Computed values

| compound | space group | system | method | result | observed |
|---|---|---|---|---|---|
| stannite-type Cu2HgSnSe4 | - | element: Cu | r2SCAN, harmonic | lowest zone-centre optical mode frequency calculated with r2SCAN (negative if imaginary) 36 1/cm; highest optical phonon frequency at the Gamma point calculated with r2SCAN without LO/TO splitting 229 1/cm; lowest r2SCAN phonon frequency at zone-boundary points q = G/2 (negative if imaginary) 28 1/cm; largest imaginary phonon frequency (r2SCAN, given as negative, 0 if none) 0 1/cm; maximum phonon frequency (r2SCAN) 234 1/cm; mean vibrational frequency from the r²SCAN functional 127 1/cm | - |
| Ca4SiO6 | R-3c | element: Ca | r2SCAN, harmonic | lowest zone-centre optical mode frequency calculated with r2SCAN (negative if imaginary) 118 1/cm; highest optical phonon frequency at the Gamma point calculated with r2SCAN without LO/TO splitting 651 1/cm; lowest r2SCAN phonon frequency at zone-boundary points q = G/2 (negative if imaginary) 94 1/cm; largest imaginary phonon frequency (r2SCAN, given as negative, 0 if none) 0 1/cm; maximum phonon frequency (r2SCAN) 727 1/cm; mean vibrational frequency from the r²SCAN functional 361 1/cm | - |
| SbIO6 | R-3 | element: Sb | r2SCAN+rVV10, harmonic | lowest zone-centre optical mode frequency calculated with r2SCAN (negative if imaginary) 219 1/cm; highest optical phonon frequency at the Gamma point calculated with r2SCAN without LO/TO splitting 832 1/cm; lowest r2SCAN phonon frequency at zone-boundary points q = G/2 (negative if imaginary) 93 1/cm; largest imaginary phonon frequency (r2SCAN, given as negative, 0 if none) 0 1/cm; maximum phonon frequency (r2SCAN) 864 1/cm; mean vibrational frequency from the r²SCAN functional 420 1/cm | - |
| Cs2NaSbF6 | Fm-3m | - | r2SCAN, harmonic | lowest zone-centre optical mode frequency calculated with r2SCAN (negative if imaginary) 69 1/cm; highest optical phonon frequency at the Gamma point calculated with r2SCAN without LO/TO splitting 443 1/cm; lowest r2SCAN phonon frequency at zone-boundary points q = G/2 (negative if imaginary) -83 1/cm; largest imaginary phonon frequency (r2SCAN, given as negative, 0 if none) -83 1/cm; maximum phonon frequency (r2SCAN) 443 1/cm | - |
| cotunnite-type CaCl2 | Pnma | - | r2SCAN, harmonic | lowest zone-centre optical mode frequency calculated with r2SCAN (negative if imaginary) 36 1/cm; highest optical phonon frequency at the Gamma point calculated with r2SCAN without LO/TO splitting 254 1/cm; lowest r2SCAN phonon frequency at zone-boundary points q = G/2 (negative if imaginary) 28 1/cm; largest imaginary phonon frequency (r2SCAN, given as negative, 0 if none) 0 1/cm; maximum phonon frequency (r2SCAN) 294 1/cm; mean vibrational frequency from the r²SCAN functional 157 1/cm | - |
| BaPtBi | P-6m2 | - | r2SCAN+rVV10, harmonic | lowest zone-centre optical mode frequency calculated with r2SCAN (negative if imaginary) 55 1/cm; highest optical phonon frequency at the Gamma point calculated with r2SCAN without LO/TO splitting 143 1/cm; lowest r2SCAN phonon frequency at zone-boundary points q = G/2 (negative if imaginary) 26 1/cm; largest imaginary phonon frequency (r2SCAN, given as negative, 0 if none) 0 1/cm; maximum phonon frequency (r2SCAN) 148 1/cm; mean vibrational frequency from the r²SCAN functional 79 1/cm | - |
| Li4Ti11B6O12 | C2/m | - | r2SCAN, harmonic | lowest zone-centre optical mode frequency calculated with r2SCAN (negative if imaginary) 40 1/cm; highest optical phonon frequency at the Gamma point calculated with r2SCAN without LO/TO splitting 1019 1/cm; lowest r2SCAN phonon frequency at zone-boundary points q = G/2 (negative if imaginary) -122 1/cm; largest imaginary phonon frequency (r2SCAN, given as negative, 0 if none) -122 1/cm; maximum phonon frequency (r2SCAN) 1019 1/cm | - |
| CsBi2ClF6 | Imm2 | - | r2SCAN+rVV10, harmonic | lowest zone-centre optical mode frequency calculated with r2SCAN (negative if imaginary) 35 1/cm; highest optical phonon frequency at the Gamma point calculated with r2SCAN without LO/TO splitting 452 1/cm; lowest r2SCAN phonon frequency at zone-boundary points q = G/2 (negative if imaginary) 16 1/cm; largest imaginary phonon frequency (r2SCAN, given as negative, 0 if none) 0 1/cm; maximum phonon frequency (r2SCAN) 491 1/cm; mean vibrational frequency from the r²SCAN functional 192 1/cm | - |
| ZnBe2Br6 | Pmm2 | - | r2SCAN+rVV10, harmonic | lowest zone-centre optical mode frequency calculated with r2SCAN (negative if imaginary) 35 1/cm; highest optical phonon frequency at the Gamma point calculated with r2SCAN without LO/TO splitting 559 1/cm; lowest r2SCAN phonon frequency at zone-boundary points q = G/2 (negative if imaginary) 16 1/cm; largest imaginary phonon frequency (r2SCAN, given as negative, 0 if none) 0 1/cm; maximum phonon frequency (r2SCAN) 585 1/cm; mean vibrational frequency from the r²SCAN functional 195 1/cm | - |
| Th3Pt3Sb4 | I-43d | element: Sb | r2SCAN, harmonic | lowest zone-centre optical mode frequency calculated with r2SCAN (negative if imaginary) 64 1/cm; highest optical phonon frequency at the Gamma point calculated with r2SCAN without LO/TO splitting 168 1/cm; lowest r2SCAN phonon frequency at zone-boundary points q = G/2 (negative if imaginary) 47 1/cm; largest imaginary phonon frequency (r2SCAN, given as negative, 0 if none) 0 1/cm; maximum phonon frequency (r2SCAN) 168 1/cm; mean vibrational frequency from the r²SCAN functional 108 1/cm | - |
| PbSO4 | Cmcm | element: Pb | r2SCAN, harmonic | lowest zone-centre optical mode frequency calculated with r2SCAN (negative if imaginary) 10 1/cm; highest optical phonon frequency at the Gamma point calculated with r2SCAN without LO/TO splitting 1105 1/cm; lowest r2SCAN phonon frequency at zone-boundary points q = G/2 (negative if imaginary) 13 1/cm; largest imaginary phonon frequency (r2SCAN, given as negative, 0 if none) 0 1/cm; maximum phonon frequency (r2SCAN) 1195 1/cm; mean vibrational frequency from the r²SCAN functional 437 1/cm | PbSO4 (Pnma): highest zone-centre phonon = 1157 cm⁻¹ (Raman) |
| Ba2Pb | Pnma | element: Ba | r2SCAN, harmonic | lowest zone-centre optical mode frequency calculated with r2SCAN (negative if imaginary) 30 1/cm; highest optical phonon frequency at the Gamma point calculated with r2SCAN without LO/TO splitting 99 1/cm; lowest r2SCAN phonon frequency at zone-boundary points q = G/2 (negative if imaginary) 19 1/cm; largest imaginary phonon frequency (r2SCAN, given as negative, 0 if none) 0 1/cm; maximum phonon frequency (r2SCAN) 102 1/cm; mean vibrational frequency from the r²SCAN functional 63 1/cm | - |
| Li4ZnPF3 | Cmcm | - | r2SCAN, harmonic | lowest zone-centre optical mode frequency calculated with r2SCAN (negative if imaginary) 87 1/cm; highest optical phonon frequency at the Gamma point calculated with r2SCAN without LO/TO splitting 577 1/cm; lowest r2SCAN phonon frequency at zone-boundary points q = G/2 (negative if imaginary) 47 1/cm; largest imaginary phonon frequency (r2SCAN, given as negative, 0 if none) 0 1/cm; maximum phonon frequency (r2SCAN) 647 1/cm; mean vibrational frequency from the r²SCAN functional 288 1/cm | - |
| BaZn7S8 | P-4m2 | - | r2SCAN, harmonic | lowest zone-centre optical mode frequency calculated with r2SCAN (negative if imaginary) 19 1/cm; highest optical phonon frequency at the Gamma point calculated with r2SCAN without LO/TO splitting 340 1/cm; lowest r2SCAN phonon frequency at zone-boundary points q = G/2 (negative if imaginary) 10 1/cm; largest imaginary phonon frequency (r2SCAN, given as negative, 0 if none) 0 1/cm; maximum phonon frequency (r2SCAN) 341 1/cm; mean vibrational frequency from the r²SCAN functional 202 1/cm | - |
| MoSeS | P3m1 | - | r2SCAN+rVV10, harmonic | lowest zone-centre optical mode frequency calculated with r2SCAN (negative if imaginary) 147 1/cm; highest optical phonon frequency at the Gamma point calculated with r2SCAN without LO/TO splitting 384 1/cm; lowest r2SCAN phonon frequency at zone-boundary points q = G/2 (negative if imaginary) -239 1/cm; ω of the most imaginary phonon mode (vdW-corrected r2SCAN, negative, 0 if absent) -239 1/cm; maximum phonon frequency (r2SCAN) 386 1/cm | MoSeS (Janus 2H-type monolayer, P3m1): highest zone-centre phonon = 444 cm⁻¹ (monolayer, 10 K, Raman) |
| H2O | Pca2_1 | - | r2SCAN+rVV10, harmonic | lowest zone-centre optical mode frequency calculated with r2SCAN (negative if imaginary) 123 1/cm; highest optical phonon frequency at the Gamma point calculated with r2SCAN without LO/TO splitting 3534 1/cm; lowest r2SCAN phonon frequency at zone-boundary points q = G/2 (negative if imaginary) 85 1/cm; largest imaginary phonon frequency (r2SCAN, given as negative, 0 if none) 0 1/cm; maximum phonon frequency (r2SCAN) 3568 1/cm; mean vibrational frequency from the r²SCAN functional 1276 1/cm | H2O (I41/amd): highest zone-centre phonon = 3477 cm⁻¹ (powder, 100 K, Raman scattering) |
| Ba2GaSbO6 | Fm-3m | element: Sb | r2SCAN, harmonic | lowest zone-centre optical mode frequency calculated with r2SCAN (negative if imaginary) 135 1/cm; highest optical phonon frequency at the Gamma point calculated with r2SCAN without LO/TO splitting 720 1/cm; lowest r2SCAN phonon frequency at zone-boundary points q = G/2 (negative if imaginary) 95 1/cm; largest imaginary phonon frequency (r2SCAN, given as negative, 0 if none) 0 1/cm; maximum phonon frequency (r2SCAN) 720 1/cm; mean vibrational frequency from the r²SCAN functional 301 1/cm | - |
| BaLa2PtO5 | P4/mbm | element: Ba | r2SCAN, harmonic | lowest zone-centre optical mode frequency calculated with r2SCAN (negative if imaginary) 72 1/cm; highest optical phonon frequency at the Gamma point calculated with r2SCAN without LO/TO splitting 692 1/cm; lowest r2SCAN phonon frequency at zone-boundary points q = G/2 (negative if imaginary) 51 1/cm; largest imaginary phonon frequency (r2SCAN, given as negative, 0 if none) 0 1/cm; maximum phonon frequency (r2SCAN) 693 1/cm; mean vibrational frequency from the r²SCAN functional 255 1/cm | - |
| SrNiH3 | Pm-3m | at: R | r2SCAN, harmonic | lowest zone-centre optical mode frequency calculated with r2SCAN (negative if imaginary) 157 1/cm; highest optical phonon frequency at the Gamma point calculated with r2SCAN without LO/TO splitting 1056 1/cm; lowest r2SCAN phonon frequency at zone-boundary points q = G/2 (negative if imaginary) -112 1/cm; maximum phonon frequency (r2SCAN) 1062 1/cm; r2SCAN octahedral tilt mode frequency (negative if imaginary) 812 1/cm; lowest phonon frequency at the R point (r2SCAN, imaginary modes reported as negative) -112 1/cm | - |
| Rb3BaSbTe | P-6m2 | element: Ba | r2SCAN+rVV10, harmonic | lowest zone-centre optical mode frequency calculated with r2SCAN (negative if imaginary) 38 1/cm; highest optical phonon frequency at the Gamma point calculated with r2SCAN without LO/TO splitting 115 1/cm; lowest r2SCAN phonon frequency at zone-boundary points q = G/2 (negative if imaginary) 14 1/cm; largest imaginary phonon frequency (r2SCAN, given as negative, 0 if none) 0 1/cm; maximum phonon frequency (r2SCAN) 133 1/cm; mean vibrational frequency from the r²SCAN functional 70 1/cm | - |
| NaAcTe2 | R-3m | element: Na | r2SCAN, harmonic | lowest zone-centre optical mode frequency calculated with r2SCAN (negative if imaginary) 84 1/cm; highest optical phonon frequency at the Gamma point calculated with r2SCAN without LO/TO splitting 140 1/cm; lowest r2SCAN phonon frequency at zone-boundary points q = G/2 (negative if imaginary) 24 1/cm; largest imaginary phonon frequency (r2SCAN, given as negative, 0 if none) 0 1/cm; maximum phonon frequency (r2SCAN) 160 1/cm; mean vibrational frequency from the r²SCAN functional 89 1/cm | - |
| NaY2AgSe4 | P2/m | element: Ag | r2SCAN+rVV10, harmonic | lowest zone-centre optical mode frequency calculated with r2SCAN (negative if imaginary) 32 1/cm; highest optical phonon frequency at the Gamma point calculated with r2SCAN without LO/TO splitting 221 1/cm; lowest r2SCAN phonon frequency at zone-boundary points q = G/2 (negative if imaginary) 15 1/cm; largest imaginary phonon frequency (r2SCAN, given as negative, 0 if none) 0 1/cm; maximum phonon frequency (r2SCAN) 237 1/cm; mean vibrational frequency from the r²SCAN functional 127 1/cm | - |
| CaAgSb | P6_3mc | - | r2SCAN, harmonic | lowest zone-centre optical mode frequency calculated with r2SCAN (negative if imaginary) 64 1/cm; highest optical phonon frequency at the Gamma point calculated with r2SCAN without LO/TO splitting 218 1/cm; lowest r2SCAN phonon frequency at zone-boundary points q = G/2 (negative if imaginary) 40 1/cm; largest imaginary phonon frequency (r2SCAN, given as negative, 0 if none) 0 1/cm; maximum phonon frequency (r2SCAN) 218 1/cm; mean vibrational frequency from the r²SCAN functional 116 1/cm | - |
| La3Rh4Ge16 | I4/mmm | - | r2SCAN, harmonic | lowest zone-centre optical mode frequency calculated with r2SCAN (negative if imaginary) 29 1/cm; highest optical phonon frequency at the Gamma point calculated with r2SCAN without LO/TO splitting 267 1/cm; lowest r2SCAN phonon frequency at zone-boundary points q = G/2 (negative if imaginary) 22 1/cm; largest imaginary phonon frequency (r2SCAN, given as negative, 0 if none) 0 1/cm; maximum phonon frequency (r2SCAN) 269 1/cm; mean vibrational frequency from the r²SCAN functional 141 1/cm | - |
| CaTa4O11 | P6_322 | at: M | r2SCAN, harmonic | lowest zone-centre optical mode frequency calculated with r2SCAN (negative if imaginary) 63 1/cm; highest optical phonon frequency at the Gamma point calculated with r2SCAN without LO/TO splitting 904 1/cm; lowest r2SCAN phonon frequency at zone-boundary points q = G/2 (negative if imaginary) 40 1/cm; largest imaginary phonon frequency (r2SCAN, given as negative, 0 if none) 0 1/cm; maximum phonon frequency (r2SCAN) 913 1/cm; mean vibrational frequency from the r²SCAN functional 374 1/cm | - |
| Cs2RbAg3Sb2 | R-3m | element: Rb | r2SCAN, harmonic | lowest zone-centre optical mode frequency calculated with r2SCAN (negative if imaginary) 25 1/cm; highest optical phonon frequency at the Gamma point calculated with r2SCAN without LO/TO splitting 193 1/cm; lowest r2SCAN phonon frequency at zone-boundary points q = G/2 (negative if imaginary) 8 1/cm; largest imaginary phonon frequency (r2SCAN, given as negative, 0 if none) -8 1/cm; maximum phonon frequency (r2SCAN) 198 1/cm | - |
| Os4AlSi3 | Im-3m | - | r2SCAN, harmonic | lowest zone-centre optical mode frequency calculated with r2SCAN (negative if imaginary) -97 1/cm; highest optical phonon frequency at the Gamma point calculated with r2SCAN without LO/TO splitting 371 1/cm; lowest r2SCAN phonon frequency at zone-boundary points q = G/2 (negative if imaginary) 61 1/cm; largest imaginary phonon frequency (r2SCAN, given as negative, 0 if none) -97 1/cm; maximum phonon frequency (r2SCAN) 449 1/cm | - |
| NaCuSe | P4/nmm | element: Cu | r2SCAN, harmonic | lowest zone-centre optical mode frequency calculated with r2SCAN (negative if imaginary) 39 1/cm; highest optical phonon frequency at the Gamma point calculated with r2SCAN without LO/TO splitting 186 1/cm; lowest r2SCAN phonon frequency at zone-boundary points q = G/2 (negative if imaginary) 20 1/cm; largest imaginary phonon frequency (r2SCAN, given as negative, 0 if none) 0 1/cm; maximum phonon frequency (r2SCAN) 210 1/cm; mean vibrational frequency from the r²SCAN functional 125 1/cm | - |
| Sr2LaN2 | P-3m1 | - | r2SCAN+rVV10, harmonic | lowest zone-centre optical mode frequency calculated with r2SCAN (negative if imaginary) -13 1/cm; highest optical phonon frequency at the Gamma point calculated with r2SCAN without LO/TO splitting 468 1/cm; lowest r2SCAN phonon frequency at zone-boundary points q = G/2 (negative if imaginary) -12 1/cm; largest imaginary phonon frequency (r2SCAN, given as negative, 0 if none) -13 1/cm; maximum phonon frequency (r2SCAN) 468 1/cm | - |
| AcIn3 | Pm-3m | - | r2SCAN, harmonic | lowest zone-centre optical mode frequency calculated with r2SCAN (negative if imaginary) 43 1/cm; highest optical phonon frequency at the Gamma point calculated with r2SCAN without LO/TO splitting 122 1/cm; lowest r2SCAN phonon frequency at zone-boundary points q = G/2 (negative if imaginary) -20 1/cm; largest imaginary phonon frequency (r2SCAN, given as negative, 0 if none) -20 1/cm; maximum phonon frequency (r2SCAN) 129 1/cm | - |
| Sr4NiPdCu2 | P-6m2 | - | r2SCAN+rVV10, harmonic | lowest zone-centre optical mode frequency calculated with r2SCAN (negative if imaginary) 17 1/cm; highest optical phonon frequency at the Gamma point calculated with r2SCAN without LO/TO splitting 220 1/cm; lowest r2SCAN phonon frequency at zone-boundary points q = G/2 (negative if imaginary) 11 1/cm; largest imaginary phonon frequency (r2SCAN, given as negative, 0 if none) 0 1/cm; maximum phonon frequency (r2SCAN) 229 1/cm; mean vibrational frequency from the r²SCAN functional 112 1/cm | - |
| VSi2 | I4/mmm | - | r2SCAN, harmonic | lowest zone-centre optical mode frequency calculated with r2SCAN (negative if imaginary) 305 1/cm; highest optical phonon frequency at the Gamma point calculated with r2SCAN without LO/TO splitting 411 1/cm; lowest r2SCAN phonon frequency at zone-boundary points q = G/2 (negative if imaginary) 199 1/cm; largest imaginary phonon frequency (r2SCAN, given as negative, 0 if none) 0 1/cm; maximum phonon frequency (r2SCAN) 415 1/cm; mean vibrational frequency from the r²SCAN functional 299 1/cm | - |